[MACE-MPA-0 (machine-learned potential)] In2Ga2SiO8 (space group C2/m) (remark: without LO-TO splitting): top zone-centre optical mode = 835 cm⁻¹
[SevenNet-0 (machine-learned potential)] Sr6CN2S (space group P4/mmm) (remark: without LO-TO splitting): top zone-centre optical mode = 424 cm⁻¹
[SevenNet-0 (machine-learned potential)] WSn2 (space group P6422) (remark: without LO-TO splitting): top zone-centre optical mode = 180 cm⁻¹
[DFT (PBE)] MgZnO2 (space group P3m1), +2% biaxial strain in the (0001) plane, other dimensions held (remark: without LO-TO splitting): top zone-centre optical mode = 492 cm⁻¹
[DFT-LDA] SrTiO3 (space group Pm-3m), at 20 GPa (remark: without LO-TO splitting): top zone-centre optical mode = 673 cm⁻¹ [experimental value: SrTiO3 (cubic perovskite, Pm-3m) at ambient pressure: highest zone-centre phonon 544 cm⁻¹ (single crystal, 300 K, infrared ellipsometry)]
[WC] BaCa2PbO (space group P4/mmm) (remark: without LO-TO splitting): top zone-centre optical mode = 306 cm⁻¹
[DFT (PBE)] ZnSiN2 (space group R3m) (remark: without LO-TO splitting): top zone-centre optical mode = 985 cm⁻¹
[DFT (PBE)] KPb2PCl2 (space group P-6m2) (remark: without LO-TO splitting): top zone-centre optical mode = 226 cm⁻¹
[PET-OMat-S (machine-learned potential)] CoAl2 (space group I4/mmm) (remark: without LO-TO splitting): top zone-centre optical mode = 432 cm⁻¹
[SevenNet-l3i5 (machine-learned potential)] Zn4InScO7 (space group P63/mmc) (remark: without LO-TO splitting): top zone-centre optical mode = 627 cm⁻¹
[PET-OMat-S (machine-learned potential)] L10 NiFe (remark: without LO-TO splitting): top zone-centre optical mode = 284 cm⁻¹
[DFT (PBE)] Al2PAs (space group R3m), at 1 GPa (remark: without LO-TO splitting): top zone-centre optical mode = 415 cm⁻¹